DFT results

AgCrZrS4 [P2/m] by DFT (PBE) → largest spin moment on one atom 3.107 μB
tetragonal RuMoN2 [P4/mmm] by MACE-MPA-0 (machine-learned potential) → lowest optical phonon at the zone centre (negative if imaginary) -384.2 cm⁻¹
tetragonal YNi2Si2 [I4/mmm], -1% uniaxial strain along [001] by DFT (PBEsol) → lattice constant a 3.940 Å, lattice constant c 9.348 Å, density 6.008 g/cm³, mean distance to the nearest neighbour 2.427 Å, shortest distance from Y to its first shell of neighbours 3.032 Å, longest distance from Y to its first shell of neighbours 3.056 Å [observed: unstrained YNi2Si2 (I4/mmm): a = 3.959, c = 9.55 Å (diffraction)]
tetragonal Pt3Fe [P4/mmm], +3.6% biaxial strain in the (001) plane by LDA (VWN) → density of states within about 0.4 eV of the Fermi level 1.014 states/eV per atom, largest spin moment on one atom 3.285 μB [observed: unstrained Pt3Fe (Cu3Au type, Pm-3m): ordered moment = 3.3 μB (for Fe, 0 K, saturation moment)]
pre-perovskite PTO [I4/m], -0.75% biaxial strain in the (110) plane by DFT (PBE) → lattice constant c 3.766 Å, density 6.645 g/cm³, mean distance to the nearest neighbour 1.926 Å, shortest distance from Ti to its first shell of neighbours 1.774 Å, longest distance from Ti to its first shell of neighbours 1.953 Å, strain normal to the (110) plane 0.592 % [observed: unstrained PbTiO3 (I4/m): a = 12.385, c = 3.82 Å (293 K, synchrotron powder diffraction); unstrained PbTiO3 (macedonite, tetragonal, P4mm): density = 7.82 g/cm³ (natural mineral)]
hexagonal LiCaP [P-62m], +2% biaxial strain in the (0001) plane, other dimensions held by AM05 → mean electron effective mass 0.36 electron masses
cubic strontium hafnate, at 5 GPa by DFT (PBE) → calculated band gap 3.8 eV [observed: SrHfO3 (cubic perovskite, Pm-3m) at ambient pressure: band gap = 6.1 eV]
hexagonal PdCoGe [P6_3/mmc] by DFT (PBEsol) (remark: not the ground state; doubtful) → net magnetic moment 0.3 μB per atom
monoclinic Co8Si3Ge [Pm], -3% uniaxial strain along [010], other dimensions held by DFT (PBEsol) (remark: doubtful) → energy relative to the unstrained cell 12.98 meV/atom
tetragonal PtNiSi2 [P4mm], +3% uniaxial strain along [100], other dimensions held by PET-OMat-S (machine-learned potential) → energy relative to the unstrained cell 6.373 meV/atom, uniaxial stress, positive in tension 5.085 GPa
monoclinic Co2Ni3Cu2 [Cm] by DFT (PBEsol) → formation energy 0.1 eV per atom
hexagonal TaNb3N4 [P-6m2], +1.6% uniaxial strain along [11-20] by DFT (r2SCAN) → density of states within about 0.2 eV of the Fermi level 0.179 states/eV per atom
monoclinic GaNbS4 [P2/m] by DFT (PBEsol) (remark: doubtful: it includes the strain energy of another functional's geometry) → formation energy -0.7 eV per atom
InGa7Se8 [P3m1], -4.5% biaxial strain in the (0001) plane, other dimensions held by PBE+D3(BJ) → energy relative to the unstrained cell 39.68 meV/atom, mean in-plane stress, positive in tension -6.196 GPa
tetragonal HZO (HfZrO4) [P-4m2] by DFT (r2SCAN) (remark: doubtful: it includes the strain energy of another functional's geometry) → formation energy -3.8 eV per atom
titanium mononitride (TiN) by DFT (LDA) → elastic constant C44 178.2 GPa, Poisson's ratio (Hill average) 0.233, longitudinal speed of sound in a polycrystal 10.37 km/s, transverse speed of sound in a polycrystal 6.120 km/s, elastic Debye temperature 967.8 K [observed: C44 = 163 GPa (cubic), Poisson's ratio = 0.25, longitudinal speed of sound = 9.4 km/s (Brillouin scattering), transverse speed of sound = 5.72 km/s (Brillouin scattering), Debye temperature = 636 K (B1, calorimetric, computed per mole of metal atoms only, low-temperature specific heat)]